Simulation summary

Li4PCl [R-3m] | DFT-PBEsol | volume 17.8 Å³ per atom
NiTi2HfSi4 [Pm], -3% (010) biaxial strain | PET-OMat-S (machine-learned potential) | volume 14.3 Å³ per atom
ordered Sn0.25Si0.75 [P-4m2], -1% (110) biaxial strain | DFT-PBE | volume 23.6 Å³ per atom
GaAgRe2 [P4/mmm], P = 2 GPa | DFT-PBEsol | volume 14.6 Å³ per atom
In2NAs [Pmn2_1], +1.2% (001) biaxial strain | PW91 | volume 22.1 Å³ per atom
NiRuSi4 [R-3m] | DFT-PBEsol | volume 14.0 Å³ per atom
CdSnTe2 [P4mm] | rev-vdW-DF2 | volume 31.4 Å³ per atom
CoHg5O6 [P3m1] | CHGNet 0.3.0 (machine-learned potential) (remark: doubtful: it relaxed to a cell whose proportions differ from the given one's by over 8%) | volume 17.1 Å³ per atom
cubic perovskite monostrontium ruthenate, P = 3 GPa | DFT-PBE (remark: not the ground state) | volume 12.3 Å³ per atom [observed: SrRuO3 (Pnma) at ambient pressure: volume = 12.08 Å³/atom (diffraction)]
ordered In2S2.5Se0.5 [C2], +0.5% axial strain in the [100] direction | DFT (LDA) | volume 22.0 Å³ per atom
ordered W0.25Mo0.75Te2 [P-6m2] | optB88-vdW | volume 27.3 Å³ per atom
ScLuY2O6 [R3], R3 ordering, 23% unlike pairs | DFT-PBE | volume 13.7 Å³ per atom
SnMoS5 [Pmn21] | DFT-PBEsol | volume 27.0 Å³ per atom
Mn2ReSi [Fm-3m] | DFT (LDA) | volume 11.4 Å³ per atom
CaSc2ZrO6 [P4/mmm] | SevenNet-0+D3(BJ) (machine-learned potential) | volume 12.5 Å³ per atom
LaGeGa [I-4m2] | DFT (LDA) | volume 21.9 Å³ per atom
FeBa3N3 [P6_3/m], -4.5% (0001) biaxial strain | DFT-PBEsol | volume 20.6 Å³ per atom
ordered Ge0.5Si0.5O2 [Cmmm] | rigid-ion Morse (force field) | volume 8.9 Å³ per atom
WTiS3Se [P3m1] | GFN1-xTB (tight binding) (remark: doubtful: it relaxed to a cell whose proportions differ from the given one's by over 8%) | volume 17.3 Å³ per atom
rhombohedral dibismuth triselenide [R-3m] | PET-OMAD-S+D3(BJ) (machine-learned potential) | volume 26.6 Å³ per atom [observed: volume = 28.38 Å³/atom (diffraction)]
Na2HPO4 (dibasic sodium phosphate) [P2_1], -0.5% axial strain in the [010] direction | DFT-r2SCAN | volume 11.2 Å³ per atom
TaRuBa2O6 [Fm-3m] | PET-OMat-S (machine-learned potential) | volume 13.7 Å³ per atom
Zn3S2Se [C222], +1.2% axial strain in the [010] direction | Stillinger-Weber (force field) (remark: doubtful: it relaxed to a cell whose proportions differ from the given one's by over 8%) | volume 19.6 Å³ per atom
Ga3YO6 [R3] | DFT-PBE | volume 11.1 Å³ per atom
Ag2Gd3P4 [Pnnm] | PBE+U | volume 21.9 Å³ per atom
HfPtS4 [P2/m], -1.2% biaxial strain in the (100) plane | rev-vdW-DF2 | volume 20.0 Å³ per atom
Al2CuPd [P-3m1] | DFT-PBEsol | volume 15.7 Å³ per atom
VHf4N3 [P6_3/mmc] | DFT-PBEsol | volume 13.2 Å³ per atom
baddeleyite titanium(IV) oxide, +2% (100) biaxial strain | DFT-PBEsol | volume 9.8 Å³ per atom [observed: unstrained TiO2 (P21/c): volume = 8.68 Å³/atom (diffraction)]
SnGe6SeTe6 [Cm], +4.5% axial strain in the [100] direction | PET-OMat-S (machine-learned potential) | volume 29.3 Å³ per atom
Mg6S3SeTe2 [P3m1] | DFT (LDA) | volume 25.5 Å³ per atom
In2PAs [P3m1], +3% biaxial strain in the (0001) plane | PET-OMat-S+D3(BJ) (machine-learned potential) | volume 28.2 Å³ per atom